Within PBE, a 2D sheet of Sn4Se3STe4 is found to have a computed band-gap energy of 0.00 eV.
Within MS2, a lead-on-antimony substitution in nisbite (NiSb2) (1 of 16 replaced) is found to have a DOS near EF (about ±0.4 eV) of 0.421 states/eV per atom.
GeBi2Te4 (space group R-3m) was studied in PBE+SOC (remark: doubtful: the gap is so narrow that the bands may be crossed or inverted), where its computed minimum direct band gap equals 0.070 eV. In experiments on it, the band gap is 0.2 eV.
The (111) face of VZn3 intermetallic (space group Pm-3m) (6.5-Å-thick slab) was studied in PBEsol, where its DOS near EF (about ±0.2 eV) equals 1.433 states/eV per atom.